At the PBEsol level, Mo$_{2}$RhCu in Pmmm, No. 47 shows a volume per atom of 13.8 A^3/atom. According to HSE06, NaAgCd$_{4}$Ga$_{2}$Se$_{8}$ in Pm, No. 6 has a D$_{calc}$ of 5.074 g/cm3, an average nearest-neighbor distance of 2.516 angstrom, a cell parameter a of 6.970 angstrom, a unit-cell parameter b of 8.711 angstrom, a lattice constant c of 7.286 angstrom and a lattice parameter β (conventional cell) of 90.28 degrees. According to r²SCAN, NiPt3Al8 in Pm-3m (remark: doubtful; without LO-TO splitting) has a highest phonon wavenumber at q = 0 (without LO–TO splitting) of 324 cm^-1. At the r²SCAN level, ordered In$_{0.8}$Ga$_{0.2}$P in I$\bar{4}$, No. 82 (uniaxial [100] strain of -4.5%, laterally clamped) (remark: without LO-TO splitting) shows a highest phonon wavenumber at q = 0 (without LO–TO splitting) of 379 cm^-1. At the HSE06 level, FeB-type titanium monosilicide in Pnma, No. 62 (+1.6% equibiaxial strain in (100)) shows a DOS within ~0.2 eV of E$_{F}$ of 0.190 states/eV per atom, a total energy per atom referenced to zero strain of 7.030 meV atom⁻¹ and a ⟨σ$_{∥}$⟩ (tension positive) of 4.749 GPa. At the HISS level, Ba$_{2}$N$_{2}$Te in C2/m, No. 12 shows a lowest q = 0 optical phonon frequency ν$_{opt}$ (minus sign if imaginary) of 63.42 cm^-1. According to HISS, Rb$_{2}$AuCuSe$_{2}$ in C2/m, No. 12 (uniaxial [001] strain of +2%) has a calculated smallest direct gap of 2.748 eV. At the DD-r2SCANH level, FrBrCl in C2/m (at 2 GPa) shows a calculated band gap of 4.21 eV. At the r²SCAN level, dicobalt nitride in Pnnm, No. 58 (+0.8% equibiaxial strain in (001)) shows a longest Co bond length in the first coordination shell of 1.881 angstrom and a lattice strain perpendicular to the (001) planes of -0.778 %. According to PBEsol, SnHfSi2O7 in C2 has a bulk modulus of 123 GPa. At the LDA level, RhPtNiAl$_{3}$ in P4mm, No. 99 shows a volume per atom of 12.8 A^3/atom. According to rev-vdW-DF2, RuRh$_{2}$Pt in I$\bar{4}$m2, No. 119 (uniaxial [001] strain of +0.5%) has a calculated band gap of 0.00 eV. According to LDA, ordered SrS$_{0.75}$Se$_{0.25}$ in Pm$\bar{3}$m, No. 221 has an electron effective mass m* of 0.38 mₑ. According to PET-OMat-S (machine-learned potential), ordered In$_{0.25}$Al$_{0.75}$As$_{0.25}$Sb$_{0.75}$ in R3m, No. 160 has a lowest q = 0 optical phonon frequency ν$_{opt}$ (minus sign if imaginary) of 50.25 cm^-1. According to SevenNet-0 (machine-learned potential), cupric telluride in P4$_{2}$/mnm, No. 136 has a lowest q = 0 optical phonon frequency ν$_{opt}$ (minus sign if imaginary) of 18.64 cm^-1. According to r²SCAN, HfTiN2O in I4mm has a volume per atom of 15.7 A^3/atom. According to HISS, TaPd in P4/nmm, No. 129 (-1.5% equibiaxial strain in (001)) has a lowest q = 0 optical phonon frequency ν$_{opt}$ (minus sign if imaginary) of 144.1 cm^-1. According to PBEsol, SbTeSe$_{4}$ in P2/m, No. 10 has an enthalpy of formation of -0.09 eV atom⁻¹. According to RPA@r2SCAN, Cr$_{2}$In in I4/mmm, No. 139 has an enthalpy of formation of 0.22 eV atom⁻¹. According to PBEsol, SrMg$_{4}$ in I4/m, No. 87 has an enthalpy of formation of -0.01 eV atom⁻¹. According to PBEsol, stannite-type CuMn$_{2}$InSe$_{4}$ has a volume per atom of 23.5 A^3/atom. At the r²SCAN level, alpha-divanadium pentoxide in Pmmn, No. 59 (remark: doubtful: two programs disagree under PBEsol) shows a unit-cell parameter b of 11.52 angstrom, a lattice constant c of 4.374 angstrom and a minimum distance from V to its nearest neighbors of 1.573 angstrom. Experiment gives it a = 3.571, b = 11.544, c = 4.383 Å (diffraction, on the paper's own axes). At the mBEEF level, δ′-niobium(III) nitride (+1% equibiaxial strain in (11$\bar{2}$0)) shows a DOS within ~0.2 eV of E$_{F}$ of 0.190 states/eV per atom, an average v$_{F}$ of 4.384 10⁵ m/s, a total energy per atom referenced to zero strain of 5.858 meV atom⁻¹ and a ⟨σ$_{∥}$⟩ (tension positive) of 6.647 GPa. According to PBEsol, RbVI3 in P63/mmc (remark: not the ground state; without LO-TO splitting) has a highest phonon wavenumber at q = 0 (without LO–TO splitting) of 245 cm^-1.